compound & space group & case & theory & remark & result & measured \\
\hline
Zn2CuCa2As3 & #194 & - & DFT (r2SCAN) & without LO-TO splitting & top zone-centre optical mode 252 cm-1 & - \\
Bi2YO4Cl & #123 & at T = 300 K & DFT (r2SCAN) & - & median group speed of heat-carrying modes in the direction of poorest heat conduction 1.3 km s⁻¹; median lifetime of the phonons responsible for heat conduction along the hardest heat-flow direction 25 ps & - \\
Zn5Te4S & Imm2 & at 300 K & r2SCAN+rVV10 & - & phonon thermal conductivity (κph) 9.0 W/m·K; lattice thermal conductivity κl in the absence of isotopic disorder 9.3 W/m·K; κph with boundary scattering for 100 nm grains 3.8 W/m·K; thermal diffusivity of the lattice 6.0 mm²/s; constant-volume heat capacity 1.51 MJ/(m³ K); heat-capacity-weighted phonon–phonon linewidth in per cent of frequency 1.3 & - \\
AlPtSc & #62 & - & DFT (r2SCAN) & - & u_rms(Al) along a at 298 K 0.094 Å; square root of the b-axis mean-square displacement of Al at 298 K 0.079 Å; rms displacement of Al along c at 298 K 0.080 Å & - \\
Cu2BaSe2 & #139 & holes in the valence band & HSE06 + SOC & - & max. power factor/τ (T = 300 K) 8.3 ×10¹⁰ W/(m K² s); max. power factor/τ (T = 600 K) 30 ×10¹⁰ W/(m K² s); max. power factor/τ (T = 900 K) 55 ×10¹⁰ W/(m K² s) & - \\
MgVO2 & Fd-3m & at 300 K & r2SCAN+U & - & phonon thermal conductivity (κph) 33 W/m·K; lattice thermal conductivity κl in the absence of isotopic disorder 34 W/m·K; κph with boundary scattering for 100 nm grains 14 W/m·K; thermal diffusivity of the lattice 10 mm²/s; constant-volume heat capacity 3.26 MJ/(m³ K); heat-capacity-weighted phonon–phonon linewidth in per cent of frequency 0.56 & - \\
vacancy-ordered double perovskite cesium tin(IV) chloride & - & - & r2SCAN and r2SCAN+rVV10 & - & high-frequency relative permittivity 2.86; phonon contribution to the static permittivity 2.16; real part of the refractive index 1.69; birefringence Δn 0.000; normal-incidence reflectance below the band gap 0.066; αel 24.9 Å³ per formula unit & refractive index = 1.672 (powder, at 589 nm, grain immersion in white light) \\
AlSiTe & R-3m & electrons & r2SCAN + SOC & The undoped crystal's own electrons and holes change the coefficient by 10 μV/K or more up to 10¹⁸ per cm³ at 900 K, and the second set's often at heavier doping and lower temperature too. Those values hang on the gap, and on giving electrons and holes the same relaxation time. r2SCAN usually makes a gap too narrow. HSE06 gives these bands a gap of 1.44 eV & Seebeck coefficient at 600 K and a carrier concentration of 1e+18 cm⁻³ -689 uV/K; Seebeck coefficient at 600 K and a carrier concentration of 1e+19 cm⁻³ -491 uV/K; Seebeck coefficient at 600 K and a carrier concentration of 1e+20 cm⁻³ -296 uV/K; Seebeck coefficient at 600 K and a carrier concentration of 1e+21 cm⁻³ -120 uV/K & - \\